First-principles data

DFT (PBEsol) gives InCu4Li (space group F-43m, No. 216) a formation energy per atom of -0.09 eV atom⁻¹.

DFT (PBEsol) gives B2 RuV (space group Pm-3m, No. 221) a formation energy per atom of -0.22 eV atom⁻¹.

DFT (PBEsol) predicts that AuAgRb2C4 (space group P-4m2, No. 115) (2 + 2 superlattice) has a formation energy per atom of 0.36 eV atom⁻¹.

HSE06 hybrid DFT gives purple plague (AuAl2) (space group Fm-3m, No. 225) (remark: doubtful: it includes the strain energy of another functional's geometry) a formation energy per atom of -0.46 eV atom⁻¹. In experiments on it, the formation enthalpy is -30.2 kcal/mol, or -0.437 eV/atom (298 K).

HSE06 hybrid DFT gives ordered Cs0.5Na0.5ZnAs0.5P0.5 (space group Pm, No. 6) (2 + 2 superlattice) a formation energy per atom of -0.46 eV atom⁻¹.

HSE06 hybrid DFT gives Rb2Al2BiAsH2 (space group Pm) (3 + 3 superlattice) a formation energy per atom of -0.42 eV atom⁻¹.

TM predicts that In3Hf (space group I4/mmm, No. 139) (remark: doubtful: it includes the strain energy of another functional's geometry) has a formation energy per atom of -0.18 eV atom⁻¹.

r2SCAN+rVV10 predicts that NiPt2Hf3 (space group P21/m, No. 11) has a formation energy per atom of -0.95 eV atom⁻¹.

optB86b-vdW gives Pd2CaGeSi (space group P4/nmm, No. 129) (remark: doubtful: it includes the strain energy of another functional's geometry) a formation energy per atom of -0.74 eV atom⁻¹.

PET-OMat-S (machine-learned potential) gives Ti2MoCu (space group P4/mmm) a formation energy per atom of -0.14 eV atom⁻¹.

DFT (PBEsol) gives Rb2Pt3S4 (space group Fmmm) a formation energy per atom of -0.74 eV atom⁻¹.

HSE06 hybrid DFT predicts that WC-type MoN (space group P-6m2) has a formation energy per atom of -0.25 eV atom⁻¹. Measurements on MoN (phase not stated) find a formation enthalpy of -70 kJ/mol.

HSE06 hybrid DFT gives BaEuZn4Si3Ge (space group Amm2) (1 + 1 superlattice) a formation energy per atom of -0.35 eV atom⁻¹.

r2SCAN meta-GGA predicts that ordered NbSe0.5S0.5 (space group Pmm2, No. 25) (3 + 3 superlattice) has a formation energy per atom of -0.86 eV atom⁻¹.

DFT (PBEsol) gives Co2FeMnGe2 (space group Pmc21, No. 26) (1 + 1 superlattice) a formation energy per atom of -0.18 eV atom⁻¹.

r2SCAN meta-GGA gives Ir3Co3Ti2 (space group R-3m, No. 166) (1 + 1 superlattice) (remark: doubtful: a missing or small moment may come from starting with too little spin, or none) a formation energy per atom of -0.41 eV atom⁻¹.

DFT (PBEsol) predicts that Pb3Sn3Se2Te4 (space group Pm, No. 6) has a formation energy per atom of -0.38 eV atom⁻¹.

DFT (PBEsol) gives Au5Cr (space group Cmmm, No. 65) a formation energy per atom of 0.05 eV atom⁻¹.

HSE06 hybrid DFT gives silver indium telluride (space group Pmn21, No. 31) a formation energy per atom of -0.36 eV atom⁻¹. When AgInTe2 (I-42d) is measured, the formation enthalpy is -115.1 kJ/mol (powder, 298 K, solid-state EMF at 420-489 K).

WC gives SnPb3SeSTe2 (space group Cm, No. 8) (1 + 1 superlattice) (remark: doubtful: it includes the strain energy of another functional's geometry) a formation energy per atom of -0.40 eV atom⁻¹.

vdW-DF3-opt1 predicts that Ir2LaAsSi (space group I4mm, No. 107) (remark: doubtful: it includes the strain energy of another functional's geometry) has a formation energy per atom of -0.86 eV atom⁻¹.

RPA@PBEsol predicts that 1T-zirconium ditelluride (remark: doubtful: it includes the strain energy of another functional's geometry) has a formation energy per atom of -1.00 eV atom⁻¹. In experiments on ZrTe2 (P-3m1), the formation enthalpy is -294.1 kJ/mol, or -1.016 eV/atom (powder, 298.15 K, fluorine combustion calorimetry).

DFT-LDA gives Cu3CoCd2Mg2 (space group P4mm, No. 99) (1 + 1 superlattice) a formation energy per atom of 0.06 eV atom⁻¹.

PET-OMat-S (machine-learned potential) predicts that ordered Cr2Al0.5Ga0.5 (space group P4/mmm, No. 123) (1 + 1 superlattice) has a formation energy per atom of -0.08 eV atom⁻¹.

SevenNet-0 (machine-learned potential) gives MnCuNaTe2 (space group P3m1, No. 156) a formation energy per atom of -0.39 eV atom⁻¹.

PET-OMat-S (machine-learned potential) predicts that ordered Cr5Sn0.5Ge0.5 (space group Cmmm, No. 65) (1 + 1 superlattice) has a formation energy per atom of 0.11 eV atom⁻¹.

DFT-LDA gives Pb2CdSnSe4 (space group P2/m) (remark: doubtful: it includes the strain energy of another functional's geometry) a formation energy per atom of -0.45 eV atom⁻¹.

PET-OMat-S (machine-learned potential) gives Fe6AlGa (space group Pmmm) (3 + 3 superlattice) a formation energy per atom of -0.14 eV atom⁻¹.

SevenNet-0 (machine-learned potential) gives Mg2PN3 (space group Cmc21) a formation energy per atom of -0.99 eV atom⁻¹.

HSE06 hybrid DFT predicts that tetragonal zircon bismuth orthovanadate (space group I41/amd, No. 141) has a formation energy per atom of -2.02 eV atom⁻¹.

SevenNet-l3i5 (machine-learned potential) predicts that Pd4YCaSi2P2 (space group Pmn21, No. 31) (2 + 2 superlattice) has a formation energy per atom of -0.92 eV atom⁻¹.

SOGGA gives AgCdZn4NiFe (space group Pmmm, No. 47) (1 + 1 superlattice) (remark: doubtful: it includes the strain energy of another functional's geometry) a formation energy per atom of 0.03 eV atom⁻¹.